Calculated properties

Compound; Symmetry; System; measured; Method; Remark; Result
C12H8O4S4; C2221, orthorhombic; -1.2% equibiaxial strain in (001); -; HSE06+D3(BJ); -; calculated energy band gap 2.45 eV
Sr2AgO2Br; R-3m; -; -; r²SCAN; -; heat of formation -2.24 eV/atom
kyanite (Al2SiO5); -; -; volume 9.17 Å³/atom (298 K, diffraction); PET-OMat-S+D3(BJ) (machine-learned potential); -; V/N 9.3 A^3/atom
TaPd7; I4/mmm, tetragonal; +3% equibiaxial strain in (110); -; DFT-LDA; -; electronic DOS in a window of about ±0.2 eV centered on the Fermi energy 0.488 states/eV per atom
Sr2Pd4As3Bi; P-4m2, tetragonal; -; -; DFT-LDA; -; electronic DOS in a window of about ±0.2 eV centered on the Fermi energy 0.549 states/eV per atom
NaLaAg2Cl6; R3, rhombohedral; P = 6 GPa; -; GGA-PBEsol; doubtful: it relaxed to a cell whose proportions differ from the given one's by over 8%; V/N 22.1 A^3/atom
Ga6AlInAs7Sb; Cm, monoclinic; -1% axial strain in the [001] direction; -; LAK; -; directional harmonic mean hole mass ⟨1/mh*⟩⁻¹ 0.200 m_0
MnPtNi2; P4/mmm, tetragonal; -; -; PET-OMat-S (machine-learned potential); -; heat of formation -0.25 eV/atom
CrMn2Pd; Fm-3m; -; -; GGA-PBEsol; doubtful; V/N 13.1 A^3/atom
γ-molybdenum monocarbide; P-6m2, hexagonal; -; -; PBEsol+SOC; -; electronic DOS in a window of about ±0.2 eV centered on the Fermi energy 0.217 states/eV per atom
titanium(III) oxychloride (TiOCl); Pmmn, orthorhombic; -2.25% axial strain in the [010] direction; -; DFT-LDA; doubtful: the average over energy may be far from the value at the Fermi level itself, and can even change the other way; electronic DOS in a window of about ±0.2 eV centered on the Fermi energy 0.515 states/eV per atom
Yb2AgAuIn4; Amm2, orthorhombic; -3% axial strain in the [010] direction; -; r²SCAN; -; "elastic strain energy 4.002 meV/atom; σ (uniaxial, tension positive) -1.680 GPa"
TaTi2W3Al2; C2; -; -; PET-OMAD-S (machine-learned potential); -; heat of formation -0.14 eV/atom
Pt5Ge; Cmmm; -; -; r²SCAN; -; electronic DOS in a window of about ±0.2 eV centered on the Fermi energy 0.845 states/eV per atom
IrCo4; I4/m; -; -; PET-OMat-S (machine-learned potential); -; K0 136 GPa
Fe6Cu3PdNi2; P4/mmm, tetragonal; -; -; HSE12s; -; calculated energy band gap 0.00 eV
CaMnPH; P63mc, hexagonal; using the CaZnPH cell parameters; -; MS-B86bl; -; "electronic DOS in a window of about ±0.2 eV centered on the Fermi energy 0.312 states/eV per atom; spin polarization near EF -58.59 %; highest spin magnetic moment among all atomic sites 4.181 Bohr magnetons"
NbHfSTe3; P3m1, trigonal; -; -; optPBE-vdW; -; V/N 27.7 A^3/atom
Cs2LiCrH6; P-3m1, trigonal; -; -; WC; -; calculated energy band gap 2.27 eV
B5Al2As3Sb4; R3m, rhombohedral; -; -; GGA-PBEsol; -; heat of formation 0.34 eV/atom
HfMgTi2Sb2; I4mm, tetragonal; -; -; SevenNet-0 (machine-learned potential); -; heat of formation -0.42 eV/atom
Ta7Cr; Pmmm, orthorhombic; -; -; r²SCAN; -; V/N 17.3 A^3/atom
Mg2ZnAl; P63/mmc, hexagonal; -; -; WC; doubtful; electronic DOS in a window of about ±0.2 eV centered on the Fermi energy 0.327 states/eV per atom
ScY6GaN8; P3m1, trigonal; using the ScIn6GaN8 cell parameters; -; DFT-LDA; -; calculated energy band gap 1.34 eV